Calculated properties

tetragonal PbWO₄ was studied in WC, where its formation energy per atom equals -1.97 eV atom⁻¹. Experiment gives it a formation enthalpy of -1121 kJ/mol (298 K, Kubaschewski's thermochemical tables).
Pt₃NiSi₄ (space group Cmc2₁) was studied in PET-OMat-S (machine-learned potential), where its formation energy per atom equals -0.62 eV atom⁻¹.
Within DFT (LDA), Bi2InSbTe6 (space group Cm) (remark: doubtful: it includes the strain energy of another functional's geometry) is found to have a formation energy per atom of -0.19 eV atom⁻¹.
Within DFT-r2SCAN, CsRbSnBr2I4 (space group Cm) (remark: doubtful: it includes the strain energy of another functional's geometry) is found to have a formation energy per atom of -1.30 eV atom⁻¹.
AuGaTe₂ (space group P3m1) was studied in DFT (LDA), where its formation energy per atom equals -0.11 eV atom⁻¹.
Within DFT-PBEsol, WSSe (space group P3m1) (remark: doubtful: it includes the strain energy of another functional's geometry) is found to have a formation energy per atom of -0.74 eV atom⁻¹.
InAl₃Ga₂As₆ (space group P3m1) was studied in PET-MAD-S 1.6+D3(BJ) (machine-learned potential), where its formation energy per atom equals -0.48 eV atom⁻¹.
CoAgAl (space group P3m1) was studied in MACE-MPA-0 (machine-learned potential), where its formation energy per atom equals 0.07 eV atom⁻¹.
CaBaZr2O6 (space group Amm2) was studied in SevenNet-0 (machine-learned potential), where its formation energy per atom equals -3.22 eV atom⁻¹.
cubic GaP was studied in PET-OMAD-S+D3(BJ) (machine-learned potential), where its formation energy per atom equals -0.38 eV atom⁻¹. When GaP (F-43m) is measured, the formation enthalpy is -102 kJ/mol (cubic).
Within DFT-PBEsol, Na₃ICl₂ (space group C2/c) is found to have a formation energy per atom of -1.66 eV atom⁻¹.
Zr2NbCN2 (space group Imm2) was studied in DFT-PBEsol, where its formation energy per atom equals -1.45 eV atom⁻¹.
SrMgSnZrO₆ (space group I-4) was studied in DFT-PBEsol, where its formation energy per atom equals -2.63 eV atom⁻¹.
2H-VS2 (space group P63/mmc) was studied in PBE+D3(BJ), where its formation energy per atom equals -0.99 eV atom⁻¹.
Na₂AgCu₃Cl₆ (space group P31m) was studied in PBE+rVV10L (remark: doubtful: it includes the strain energy of another functional's geometry), where its formation energy per atom equals -0.86 eV atom⁻¹.
A freestanding sheet of W₃NbSe₂Te₆ (space group Pm) (1 ML) was studied in PET-MAD-S 1.6 (machine-learned potential) (remark: doubtful: it includes the strain energy of another functional's geometry), where its formation energy per atom equals -0.28 eV atom⁻¹.